First-principles data

Ta3In in P4/mmm, +0.8% [001] uniaxial strain
functional: SCAN
density of states within about 0.2 eV of the Fermi level: 0.538 states/eV per atom
mean Fermi velocity: 3.841 10⁵ m/s

TaW4 in R-3m
functional: HSE06
density of states within about 0.2 eV of the Fermi level: 0.311 states/eV per atom

Ba3SrAg4Te6 in Cm
functional: r2SCAN
remark: without LO-TO splitting
highest zone-center phonon: 140 cm⁻¹

rhombohedral lanthanum aluminate in R-3c, shear strain of +1.5% between the [1-100] and [11-20] directions
functional: PBEsol
lowest optical phonon at the zone centre (negative if imaginary): 45.37 cm⁻¹
mean electronic relative permittivity: 4.778
long-wavelength refractive index (mean over directions): 2.186
measured: unstrained LaAlO3 (R-3c): refractive index = 2 (single crystal, at 611 nm); unstrained LaAlO3 (perovskite, R-3c): electronic permittivity = 4.51 (single crystal, FTIR reflectivity with factorized TO-LO fit)

chalcopyrite silver indium selenide, (110) biaxial strain, ε = +1.5%
functional: r2SCAN
lowest optical phonon at the zone centre (negative if imaginary): 26.54 cm⁻¹

Cs2YLuS4 in P-3m1
functional: LDA
volume: 26.3 Å³ per atom

Ca3EuSn8 in P-3m1
functional: HISS
calculated band gap: 0.00 eV

PdNiAgIn2 in P3m1, at 12 GPa
functional: PBEsol+DMFT
largest lasting moment of a d shell in the paramagnet: 0.049 μB
largest instantaneous moment of a d shell: 0.919 μB
mass enhancement of the quasiparticles: 1.101

B6P in R-3m
functional: PET-OMAD-S (machine-learned potential)
volume: 8.7 Å³ per atom

wurtzite boron phosphide, +1% [11-20] uniaxial strain
functional: evGW@r2SCAN
calculated band gap: 1.90 eV
measured: unstrained BP (phase not stated): band gap = 2.1 eV (approximate value)

Ca2PdInN in P4/mmm
functional: PBEsol
volume: 19.3 Å³ per atom

BaSrFeTaO6 in F-43m
functional: r2SCAN
remark: not the ground state
highest zone-centre vibration of the computed cell: 821.8 cm⁻¹
largest spin moment on one atom: 4.086 μB
energy of mixing from Ba2FeTaO6 and Sr2FeTaO6 in the Fm-3m structure: 6.248 meV/atom